Simulation summary

Compound, Symmetry, System, experiment, Functional, Remark, Result
ordered Ga0.5Al0.5As0.5Sb0.5, R3m, -, -, PBE, -, atomic volume 27 Å3/atom
SbFeO3, R3m, -, -, PET-OMat-S (machine-learned potential), -, bulk modulus K 75 GPa
SbBN2, P3m1, -, -, SCAN, doubtful: it includes the strain energy of another functional's geometry, ΔEf 0.4 eV per atom
Ga2NCl, P3m1, -, -, LDA, doubtful: it includes the strain energy of another functional's geometry, ΔEf -0.5 eV per atom
Li2ZnVO4, P-6m2, -, -, PBE, -, atomic volume 10 Å3/atom
Cs2PbSnBr5Cl, Amm2, -, -, PBEsol, -, hole effective mass (harmonic mean over directions) 0.086 mₑ
Gd2RhSi3, P63/mmc, -, -, PBE+U, -, ΔEf -0.9 eV per atom
ordered Cd0.2Zn0.8Se, I-4m2, uniaxial strain ε = -1% along [001], -, MACE-MPA-0 (machine-learned potential), -, atomic volume 25 Å3/atom
Nb3Mn8Al, P3m1, -2% biaxial strain in the (0001) plane, -, PET-OMat-S (machine-learned potential), -, strain energy 9.979 meV atom⁻¹; mean biaxial stress (tension positive) -6.506 GPa
AlB5N6, P-6m2, -, -, rVV10, -, computed minimum direct energy gap 3.282 eV
Na2TiO3, C2/c, uniaxial strain ε = +0.5% along [001], -, PBEsol, -, strain energy 0.159 meV atom⁻¹; uniaxial stress (tension positive) 0.840 GPa
ordered Ga1.5Al0.5NAs, P3m1, -, -, PBE, -, ΔEf -0.2 eV per atom
ordered Ge0.5Sn0.5N, R-3m, at 7.5 gigapascals, -, PBE, -, atomic volume 13 Å3/atom
Ba3Zr2S4Te3, I4mm, -, -, PBE, -, lattice constant a 5.115 Å; c-axis lattice parameter 29.68 Å; mass density 4.729 g cm⁻³; mean nearest-neighbour (NN) spacing 2.787 Å
L21 LaAg2In, -, (110) in-plane biaxial strain of +3%, -, LDA, -, computed bandgap energy 0.0 eV
Sr5As3H, P63/mcm, -, "a = 8.917, c = 7.302 Å (diffraction)", PBEsol, -, lattice constant a 8.891 Å; c-axis lattice parameter 6.996 Å; mass density 4.603 g cm⁻³; mean nearest-neighbour (NN) spacing 2.994 Å